Simulation summary

crystal	space group	system	observed	method	remark	valence band maximum below the vacuum level [eV]
Zn2GeSiN4(110) surface	No. 82	N-terminated, with ZnGe beneath, from the bulk band edges	-	r²SCAN	-	6.43
La5MnOs3O16(010) surface	No. 2	terminated by 2 O, with 2 O and OsO beneath, from the bulk band edges	-	HSE	-	6.35
Sc3WO7(110) surface	No. 20	terminated by a half layer of O, with 2 O and 2 Sc beneath, from the bulk band edges	-	HSE	-	5.08
C3H4KN3OS3(101) surface	No. 2	NS3-terminated, with C3H3N beneath, from the bulk band edges	-	r2SCAN+rVV10	-	5.97
Ba2La2ZnW2O12(0001) surface	No. 148	Ba-terminated, with 3 O beneath, from the bulk band edges	-	HSE	-	5.37
manganese(II) carbodiimide(01-12) surface	No. 166	N-terminated, with MnC beneath, from the bulk band edges	-	r²SCAN	-	4.62
GeSi3(001) surface	No. 115	Si-terminated, with Si and Si beneath, from the bulk band edges	-	r²SCAN	-	4.99
KAl2Br7(010) surface	No. 14	terminated by 2 Br, with KBr2 beneath, from the bulk band edges	-	HSE	-	7.82
AgCu3O2(02-21) surface	No. 166	O-terminated, with AgCu3 beneath, from the bulk band edges	-	r²SCAN	-	5.09
AgCu3In4Te8(102) surface	No. 1	Te-terminated, with Cu2In2Te2 beneath, from the bulk band edges	-	HSE	-	5.23
AgCuZnSiTe4(110) surface	No. 82	terminated by a half layer of AgCuTe2, with Te beneath, from the bulk band edges	-	r2SCAN+rVV10	-	5.13
fergusonite yttrium orthotantalate(110) surface	No. 15	YO-terminated, with O beneath, from the bulk band edges	-	r²SCAN	-	5.61
Sn2OF5(11-1) surface	No. 12	F-terminated, with F, F, Sn and F beneath, from the bulk band edges	-	HSE	-	9.71
51R-carborundum(10-11) surface	-	SiC-terminated, with SiC, SiC, SiC and Si9C9 beneath, from the bulk band edges	SiC (cubic, F-43m): ionisation energy = 7 eV (photoemission threshold)	HSE	-	6.30
NdBO3	Pnma	(001) surface, ending in O over Nd, from the bulk band edges	-	r²SCAN	4f levels left out	5.35
RbPrTe4(001) surface	No. 125	terminated by a half layer of Rb, with 2 Te beneath, from the bulk band edges	-	HSE	The ionisation energy lies outside the usual range, so it may be wrong; 4f levels left out	1.74
thallium trifluoride(031) surface	No. 62	terminated by 0.5 F (out of 2 F), with a half layer of F, 0.5 F (out of 2 F), a half layer of Tl, a half layer of Tl, 1.5 F (out of 2 F), a half layer of F, F, 1.5 F (out of 2 F) and Tl beneath, from the bulk band edges	-	r²SCAN	-	10.45
Fe2P2O7	P-1	(001) surface, ending in 2 O over Fe, from the bulk band edges	-	HSE	-	6.16
TlYTe2(01-12) surface	No. 166	Te-terminated, with TlY beneath, from the bulk band edges	-	HSE	-	4.93
Ag2GeTe2S(100) surface	No. 36	Te-terminated, with Ag beneath, from the bulk band edges	-	HSE	-	5.24
C3H6KO7P(100) surface	No. 19	terminated by KHO (out of KHO2), with HO, HO (out of HC2O), a half layer of O, P, 2 C (out of HC2O), O, H, O (out of KHO2) and H2C beneath, from the bulk band edges	-	HSE	-	6.47
La3Au3Sb4(100) surface	No. 220	terminated by a half layer of La2Au2, with 2 Sb beneath, from the bulk band edges	-	HSE	-	4.33
orthorhombic calcium tin oxide(010) surface	-	CaO-terminated, with O beneath, from the bulk band edges	CaSnO3 (Pnma): ionisation energy = 8.305 eV (film, 12 nm, in situ UPS)	HSE	-	5.95
lanthanum copper oxysulfide(100) surface	No. 129	LaCuOS-terminated, with LaCuOS beneath, from the bulk band edges	-	r²SCAN	-	3.78
BaLaAgSe2S(130) surface	No. 63	Ag-terminated, with BaS beneath, from the bulk band edges	-	HSE	-	4.87
calcium copper silicate(001) surface	No. 130	terminated by a half layer of Ca, with CuO4 beneath, from the bulk band edges	-	r²SCAN	-	4.75
SrRh2F11(112) surface	No. 140	F-terminated, with 2 F, 2 F and Rh beneath, from the bulk band edges	-	r²SCAN	-	8.00
Cu2InGaTe4(101) surface	No. 121	terminated by a half layer of In, with Te beneath, from the bulk band edges	-	HSE	-	5.22
SrFe2OS2	Pmmn	(031) surface, ending in half a plane of O over 2 S, from the bulk band edges	-	HSE	-	5.98
FeS6F2	P-1	(012) surface, ending in S over F, from the bulk band edges	-	r2SCAN+rVV10	-	5.18
LaRhF6(01-12) surface	No. 148	F-terminated, with 2 F beneath, from the bulk band edges	-	r²SCAN	-	6.47
germanium(IV) sulfide(101) surface	No. 122	terminated by a half layer of S, with S and Ge beneath, from the bulk band edges	-	r²SCAN	-	6.68